DFT results

1. Na3O2PS2 in P21/c, No. 14: r²SCAN cell volume per atom 18.0 Å^3/atom [experiment: Na3O2PS2 (Pbca): volume 18.17 Å³/atom (diffraction)]
2. Cs2P2Pt in Cmcm, No. 63, temperature: 300: Boltzmann equation in r²SCAN κl,avg at T = 300 K (r²SCAN) 0.60 W m-1 K-1
3. CsPd2Sb2 in C2/m: r²SCAN r2SCAN electron-phonon resistivity at 300 K in the lowest-resistivity direction 35.02 uOhm cm, ρ_max/ρ_min over crystal directions in r2SCAN 22.57, phonon-limited resistivity at 77 K from the Ziman formula (r2SCAN) 12.29 uOhm cm, phonon-limited (1/ρ)(dρ/dT) at T = 300 K from r2SCAN 0.342 % per K, Drude relaxation time at 300 K (r2SCAN) 9.0 fs, Drude plasma frequency calculated with r2SCAN 3.11 eV
4. antiperovskite Cr3NPt: GGA-PBE ρ_calc 10.42 g/cm3, E_hull (compound itself excluded from the hull) -15 meV/atom, energy of cohesion 5.02 eV per atom, Fermi-level density of states 0.83 per eV per atom
5. Be2Al4BC3 in R-3m: r²SCAN ΔEf -0.10 eV per atom
6. BiCs3Ga8 in I-4m2, No. 119: r²SCAN ρ_calc 5.47 g/cm3, E_hull (compound itself excluded from the hull) 100 meV/atom, energy of cohesion 2.41 eV per atom, Fermi-level density of states 0.24 per eV per atom
7. Hg2LiMg in P4/mmm, No. 123: r²SCAN ρ_calc 9.36 g/cm3, E_hull (compound itself excluded from the hull) -4 meV/atom, energy of cohesion 1.37 eV per atom, Fermi-level density of states 0.29 per eV per atom
8. H2Li3P in Pmc21, No. 26: r²SCAN+rVV10 pressure derivative of the average refractive index (dn/dP) 30.63 10⁻³ per GPa, maximum stress-optic coefficient 17.78 per TPa, maximum M2 (longitudinal acoustic mode) 23.54 10⁻¹⁵ s³/kg, max. Brillouin FOM (n⁷p²/ρv) 3011 10⁻⁹ m² s/kg
9. B2Co2GdRh in Cmmm, No. 65: PBEsol, at 300 K with vibrations vibrationally corrected PBEsol equilibrium volume at 300 K 11.47 Å^3/atom
10. Cl6Fr2Si in Fm-3m, No. 225: time-dependent LDA energy loss at the strongest EEL peak by time-dependent density functional theory 21.7 eV
11. Be7Ir4Pt in P4/mmm, No. 123: GGA-PBE ρ_calc 13.39 g/cm3, E_hull (compound itself excluded from the hull) -39 meV/atom, energy of cohesion 5.69 eV per atom, Fermi-level density of states 0.28 per eV per atom
12. BiSbSrZn in I4/mmm, No. 139: HSE06 with spin-orbit coupling HSE06 band gap including spin–orbit coupling 0.00 eV
13. CdInLiPd in F-43m, No. 216: r²SCAN cell volume per atom 17.2 Å^3/atom
14. Ba2NSbSr in Cmcm, No. 63: HSE calculated Eg 1.38 eV
15. S3Sn2Tl2 in C2/c, No. 15: r²SCAN smallest principal value of the conduction-band effective mass tensor 0.21 m0, electron effective mass in the heaviest direction 0.82 m0, electron density-of-states effective mass 0.40 m0, CB to CB+1 separation ΔE at the CBM k-point 0.40 eV, minimum energy separation to the next conduction band for states near the CBM 0.37 eV, minimum eigenvalue of the hole effective-mass tensor 0.42 m0
16. Ba8Br12O7 in Cm, No. 8: r²SCAN+rVV10 total magnetic moment per atom 0.00 μB per atom
17. BeLi2Si in P63/mmc, No. 194: r²SCAN phonon contribution to the resistivity at T = 300 K along the best-conducting axis 19.72 uOhm cm
18. In6WO12 in R-3, temperature: 300: Boltzmann equation in PET-MAD, on a structure that the potential relaxed and DFT didn't highest principal lattice thermal conductivity at 300 K from the Peierls–Boltzmann equation with a machine-learned force field 3.80 W m-1 K-1, phonon thermal conductivity κph in the direction where it is lowest, from the Boltzmann equation with an ML potential at 300 K 2.48 W m-1 K-1, κL anisotropy (max/min) at 300 K from the phonon BTE with an ML potential 1.53, mean ratio of phonon linewidth to phonon frequency at 300 K from the Boltzmann equation with MLIP force constants 3.9 %, 4ph share of the total scattering rate of heat-carrying phonons at 300 K (phonon BTE with an ML potential) 7 %, Λ50 at 300 K (phonon BTE, MLIP) 16.3 nm
19. AcAu2 in P6/mmm, No. 191, wavelength: 633, thickness: 10: GGA-PBE b* (yellowness/blueness) 35, metric chroma (C*) 35, solar absorptance of a flat surface 34 %, luminous transmittance T_lum at a film thickness of 10 nm 51 %, photon-energy span of the hyperbolic band 0.00 eV
20. Tc3Ti in P4/mmm, No. 123: r²SCAN total magnetic moment per atom 0.00 μB per atom
21. olivine-type Cd2GeO4 in Pnma, temperature: 300: Boltzmann equation in r²SCAN Tr(κL)/3 at 300 K from DFT (r2SCAN) and the Boltzmann transport equation 3.50 W m-1 K-1, r2SCAN phonon thermal conductivity κph in the direction of poorest heat conduction at 300 K 2.32 W m-1 K-1, r2SCAN anisotropy ratio (max/min) of the lattice thermal conductivity κL at 300 K 1.8, average frequency-normalised phonon broadening at 300 K at the r2SCAN level 3.4 %, wave-like tunneling fraction of the lattice thermal conductivity at 300 K from the Boltzmann transport equation with r2SCAN 10 %
22. LuNbO6Ti in P3, No. 143: HSE ε_inf 4.43, frequency of the lowest Γ-point optical mode 117 cm⁻¹, highest zone-centre vibrational frequency including the LO shift 801 cm⁻¹
23. ordered Zr0.25Ti0.75H in Pmmm, No. 47: GGA-PBEsol calculated Eg 0.00 eV
24. Ca2YbIn2H2 in I4/mmm: the Hubbard-I limit (on PBEsol, with multiplets scaled to measurement) f-ion oxidation state (Hubbard-I) 2